## monoclinic BaB4O7 (C2, monoclinic)
DFT-PBE results
net magnetic moment μ: 0.00 μB per atom

## tetragonal TiHg (P4/mmm, tetragonal)
DFT-r2SCAN results
formation energy: -0.12 eV/atom

## hexagonal LiYZnBi2 (P63/mmc, hexagonal)
DFT-r2SCAN results
formation energy: -0.53 eV/atom

## tetragonal Ca2NF (I41/amd, tetragonal)
DFT-r2SCAN results
volume per atom: 15.3 Å³ per atom

## monoclinic Fe7O9 (C2/m, monoclinic)
r2SCAN+U results
maximum on-site magnetic moment: 3.89 μB
saturation magnetisation μ_0M_s: 0.00 T
energy of the lowest non-ferromagnetic order relative to the ferromagnetic state: -88 meV per magnetic atom

## clinopyroxene ZnSiO3 (C2/c, monoclinic)
DFT-r2SCAN results
electronic contribution to the dielectric constant from r2SCAN: 3.05

## tetragonal KNiFeF6 (P42/mmc, tetragonal)
r2SCAN+U results
net magnetic moment μ: 0.00 μB per atom

## tetragonal CaMgNi6C2 (P4/mmm, tetragonal)
DFT-PBE results
crystallographic density Dx: 6.24 g cm⁻³
energy relative to competing phases: 41 meV per atom
atomisation energy per atom: 4.86 eV/atom
DOS(EF): 0.77 per eV per atom

## NaCr4VS8 (Cm)
DFT-r2SCAN results
volume per atom: 18.3 Å³ per atom

## Ba2CdAs2 (Cmc21)
DFT-PBE results
volume per atom: 33.3 Å³ per atom
expt.: volume 32.18 Å³/atom (150 K, diffraction)

## orthorhombic LaBC5 (C2221, orthorhombic)
PET-OMat results
MLIP-predicted thermal pressure coefficient αK_T at 300 K: 1.81 MPa/K

## rhombohedral HgTi4TaF4 (R3m, rhombohedral)
r2SCAN+rVV10 results
volume per atom: 14.9 Å³ per atom

## cubic Ag2Te (Pn-3m, cubic)
DFT-PBE results
formation energy: 0.06 eV/atom
expt.: Ag2Te (monoclinic, P21/c): formation enthalpy -36 kJ/mol (298 K)

## Ca2PbO4 (Pbam)
r2SCAN+rVV10 results
volume per atom: 13.7 Å³ per atom
expt.: volume 13.73 Å³/atom (diffraction)

## monoclinic PdGa2Br8 (C2/m, monoclinic)
r2SCAN+rVV10 results
volume per atom: 31.0 Å³ per atom
expt.: volume 33.46 Å³/atom (diffraction)

## orthorhombic NaLiFeO3 (Fdd2, orthorhombic)
r2SCAN+U results
formation energy: -1.73 eV/atom

## triclinic Fe2OF3 (P-1, triclinic)
r2SCAN+U results
crystallographic density Dx: 4.44 g cm⁻³
energy relative to competing phases: 30 meV per atom

## monoclinic Rb2Fe(SO4)F2 (P21/m, monoclinic), double counting: following, kelvin: 600
PBEsol+DMFT at 600 K, paramagnetic results
DMFT-calculated electronic gap of the paramagnet: 4.9 eV
largest long-time local moment (z component, paramagnetic DMFT): 3.9 μB
largest instantaneous local magnetic moment along one axis from DMFT: 3.92 μB

## triclinic LiCoSO3F3 (P-1, triclinic)
r2SCAN+U results
volume per atom: 12.6 Å³ per atom

## hexagonal ZrTc2 (P63/mmc, hexagonal)
DFT-r2SCAN results
net magnetic moment μ: 0.00 μB per atom

## cubic Ba2PbPtO6 (Fm-3m, cubic)
DFT-PBE results
formation energy: -1.51 eV/atom

## hexagonal Sr2OsIr3 (P63/mmc, hexagonal)
DFT-r2SCAN results
remark: the magnetic order is undecided
net magnetic moment μ: 0.00 μB per atom

## CsKCoO3 (Cmcm)
r2SCAN+U results
calculated lowest direct bandgap: 0.90 eV

## monoclinic BaY2F8 (C2/m, monoclinic)
r2SCAN+rVV10 results
bulk modulus: 94 GPa